First-principles data

With r2SCAN+rVV10, we obtain for Cr3GaHfSe8 (R3m) a largest spin moment on one atom of 3.012 μB.
Calculations on SrZrO3 (Pnma) with rSCAN yield an onset of strong absorption (10 per μm) of 4.767 eV, a reflectance at 589 nm of 12.78 %, a refractive index at 589 nm of 2.113, an extinction coefficient at 589 nm of 0.000, a refractive index at 193 nm of 2.445 and an extinction coefficient at 193 nm of 1.057.
With DFT-HSE06, we obtain for RhAl2 (Fm-3m) a density of states within about 0.4 eV of the Fermi level of 0.376 states/eV per atom.
With DFT-r2SCAN, we obtain for Al<sub>3</sub>Fe<sub>3</sub>CuMn (Imm2) (remark: doubtful: it relaxed to a cell whose proportions differ from the given one's by over 8%) a magnetic moment of 0.78 μB/atom.
Calculations on the HgCd<sub>2</sub>MgTe<sub>4</sub> (11-20) surface (R3m) (thickness t = 6.9 Å) with DFT-HSE06 yield an electron affinity of 3.55 eV.
With DFT-PBEsol, we obtain for the HgBa<sub>2</sub>AsSb (100) surface (P2<sub>1</sub>/m) (thickness t = 15.3 Å) an electron affinity of 2.84 eV.
Calculations on the Ag<sub>4</sub>Si (001) surface (P-42<sub>1</sub>c) (thickness t = 8.6 Å) with DFT-PBEsol yield a density of states within about 0.2 eV of the Fermi level of 0.379 states/eV per atom.
With DFT-HSE06, we obtain for the SnAu<sub>2</sub>SrSe<sub>4</sub> (010) surface (I222) (thickness t = 19.7 Å) an ionization potential of 5.78 eV.
Calculations on HgCd<sub>5</sub>Mg<sub>2</sub>S<sub>8</sub> (Fmm2) with DFT-PBEsol yield an electron effective mass of 0.15 m_e.
With PET-MAD-S 1.6 (machine-learned potential), we obtain for the Ga<sub>3</sub>PAs<sub>2</sub> (110) surface (C222<sub>1</sub>) (thickness t = 5.3 Å) (remark: doubtful: the cells may differ in a second way, such as a distortion that only some of them made, so their differences needn't come from the stated change) a surface energy of 0.98 J/m2.
Calculations on Al<sub>2</sub>VHf<sub>3</sub>C<sub>2</sub> (P3m1) with SG4 yield a density of states within about 0.2 eV of the Fermi level of 0.461 states/eV per atom.
With DFT (LDA), we obtain for the GaMg<sub>3</sub> (10-11) surface (R-3m) (thickness t = 10.4 Å) (remark: doubtful: the cells may differ in a second way, such as a distortion that only some of them made, so their differences needn't come from the stated change) a work function of 3.88 eV.
Calculations on a two-dimensional crystal of PtSn<sub>2</sub>Se<sub>6</sub> (P-31m) (number of layers: 2) with HSEsol yield an ionization potential of 6.49 eV.
With DFT-PBEsol, we obtain for Zr<sub>2</sub>Hf<sub>6</sub>N (Fm-3m) a volume of 19.6 Å³/atom.
With HSE03, we obtain for the (11-20) surface of Ta3NbC2N2 (P-6m2) (6.0 Å film) a density of states within about 0.2 eV of the Fermi level of 0.492 states/eV per atom.
Calculations on a neutral missing sulfur atom (site 3 of 3) in AlCoGd<sub>3</sub>S<sub>7</sub> (P6<sub>3</sub>) (24-atom supercell) with DFT-PBEsol yield a computed gap between filled and empty levels of 0.194 eV and a computed widest gap near the Fermi level of 0.207 eV.
Calculations on Sr2Ca2La4In7Sn (Cm) (middle pair) with DFT-HSE06 (remark: doubtful: it includes the strain energy of another functional's geometry) yield an interaction energy of the pair (negative for attraction) of 0.095 eV.
Calculations on Fe substituting for Ni (site 1 of 2) in Ni3Se4O10Cl2 (C2/m) (11.1% Fe) with DFT-r2SCAN (remark: not the ground state) yield a net spin moment of the cell of 20 μB and a largest spin moment on one atom of 3.571 μB.
Calculations on lithium replacing manganese (next to 4 Co and 4 Mn) in AlCoMn<sub>2</sub> (F-43m) (sublattice concentration 1/16) with r2SCAN+rVV10 (remark: doubtful) yield a substitution energy of 0.48 eV.
Calculations on a neutral Zr vacancy (next to 4 Hf and 8 Zr) in HfZr6In (P4/mmm) (32-atom cell, from the pure elements) with DFT-r2SCAN yield a formation energy of 2.76 eV.
Calculations on the Rh<sub>2</sub>AsSb (001) surface (P2<sub>1</sub>/c) (thickness t = 14.4 Å) with EV93 yield a work function of 4.24 eV.
Calculations on a neutral N interstitial in VPt2Pd (P4/mmm) (32-atom cell) with r2SCAN+rVV10 yield a density of states within about 0.4 eV of the Fermi level of 0.875 states/eV per atom, a spin polarisation near the Fermi level of 52.33 %, a net spin moment of the cell of 11.99 μB and a largest spin moment on one atom of 1.694 μB.
With DFT-HSE06, we obtain for Se substituting for Sn in ilmenite-type ZnSnO3 (R-3) (1 in 8) a computed widest gap near the Fermi level of 2.535 eV and a computed gap between filled and empty levels of 2.535 eV. As measured, undoped ZnSnO3 (R-3) has an optical gap of 3.7 eV (at an unstated temperature, by optical absorption).
Calculations on Zr2ZnIn (I4/mmm) with DFT-PBEsol yield a formation energy of -0.32 eV/atom.
With rVV10, we obtain for ZnSn<sub>2</sub>O<sub>3</sub> (Pmmn) a lowest optical phonon at the zone centre (negative if imaginary) of 34.01 cm⁻¹.
Calculations on the ZnRhRuTi (110) surface (P4mm) (thickness t = 4.3 Å) with r2SCAN+SOC yield a work function of 4.60 eV.
Calculations on the Co<sub>2</sub>RuGeSi<sub>2</sub> (110) surface (P4mm) (thickness t = 4.1 Å) with DFT-HSE06 (remark: doubtful: it includes the strain energy of another functional's geometry) yield a surface energy of 1.28 J/m2.
Calculations on a neutral Hf vacancy in HfZr3N2 (P-3m1) (36-atom cell, from the pure elements) with DFT-r2SCAN yield a formation energy of 3.68 eV.
Calculations on HgCd<sub>3</sub>S<sub>2</sub>Te<sub>2</sub> (P3m1) with DFT-r2SCAN yield a volume of 30.2 Å³/atom.
Calculations on the Zn<sub>2</sub>PtCo (110) surface (Fm-3m) (thickness t = 6.2 Å) with DFT-r2SCAN yield a magnetic moment of 0.45 μB/atom.
With SCAN, we obtain for Ge substituting for Te in TeO3 (R-3c) (1 in 8) a net spin moment of the cell of 2 μB and a largest spin moment on one atom of 0.255 μB.
With r2SCAN+SOC, we obtain for AlB2-type CrB<sub>2</sub> (P6/mmm) a density of states within about 0.4 eV of the Fermi level of 0.403 states/eV per atom, a largest spin moment on one atom of 2.138 μB and a largest orbital moment on one atom, in size of 0.011 μB. Measurements on it find an ordered moment of 0.5 μB (hexagonal C32 (AlB2-type), single crystal, for Cr, neutron scattering).